crystal, space group, case, theory, result, observed
orthorhombic MgGeN2, Pna21, -, r2SCAN meta-GGA, lattice constant a 5.497 Å; lattice constant b 6.606 Å; lattice constant c 5.171 Å, "a = 5.502, b = 6.625, c = 5.184 Å (293 K, powder XRD, on the paper's own axes)"
triclinic ordered In0.25Al0.75As0.75Sb0.25, P1, -, r2SCAN meta-GGA, lattice constant a 4.175 Å; lattice constant b 7.198 Å; lattice constant c 7.250 Å, -
tetragonal intermetallic AgGa6, P4/mmm, -, r2SCAN meta-GGA, lattice constant a 3.983 Å; lattice constant c 8.057 Å, -
gamma-CuMoO4, P-1, "Ag substituting for Cu (site 2 of 3), 1 in 6", r2SCAN meta-GGA, lattice constant a 6.336 Å; lattice constant b 8.073 Å; lattice constant c 9.854 Å; mean distance from the doped site to its 5 nearest neighbours 2.143 Å; change in volume per atom 2.908 %, -
tetragonal Ni9Sn2Sb (nickel tin antimonide), P4/mmm, "point defect Fe_Ni (site 4 of 4), 1 in every 36 substituted", r2SCAN meta-GGA, lattice constant a 3.691 Å; lattice constant c 11.09 Å; mean distance from the doped site to its 12 nearest neighbours 2.622 Å; change in volume per atom 0.399 %, -
monoclinic SrGa4O7 (strontium gallium oxide), C2/c, "point defect Ti_Ga (site 1 of 2), 1 in every 8 substituted", r2SCAN meta-GGA, lattice constant a 13.63 Å; lattice constant b 9.348 Å; lattice constant c 5.689 Å; mean distance from the doped site to its 4 nearest neighbours 1.958 Å; change in volume per atom 1.020 %, -
monoclinic In3Al3PAs5, Pm, -, r2SCAN meta-GGA, lattice constant a 7.163 Å; lattice constant b 4.136 Å; lattice constant c 10.16 Å, -
tetragonal intermetallic BaSr2Ca3, P4/mmm, "point defect Mg_Sr, 1 in every 8 substituted", r2SCAN meta-GGA, lattice constant a 4.639 Å; lattice constant c 13.91 Å; mean distance from the doped site to its 14 nearest neighbours 4.069 Å; change in volume per atom -2.729 %, -
monoclinic TiS3 (titanium sulfide), P21/m, "point defect Ca_Ti, 1 in every 8 substituted", r2SCAN+rVV10, lattice constant a 5.031 Å; lattice constant b 3.449 Å; lattice constant c 9.070 Å; mean distance from the doped site to its 8 nearest neighbours 2.836 Å; change in volume per atom 5.046 %, -
hexagonal Ti2W2AlC3 (titanium tungsten aluminum carbide), P63mc, "point defect Ta_Ti (6-fold site), with 6.25% tantalum", r2SCAN meta-GGA, lattice constant a 3.038 Å; lattice constant c 23.67 Å; mean distance from the doped site to its 6 nearest neighbours 2.187 Å; change in volume per atom 0.439 %, -
monoclinic intermetallic La3Ni4Ga2, C2/m, "point defect Al_Ga, 1 in every 6 substituted", r2SCAN meta-GGA, lattice constant a 10.30 Å; lattice constant b 4.230 Å; lattice constant c 8.183 Å; mean distance from the doped site to its 5 nearest neighbours 2.471 Å; change in volume per atom 0.268 %, -
rhombohedral Y8GeSe3S3, R-3m, -, r2SCAN meta-GGA, lattice constant a 7.961 Å; lattice constant c 19.76 Å, -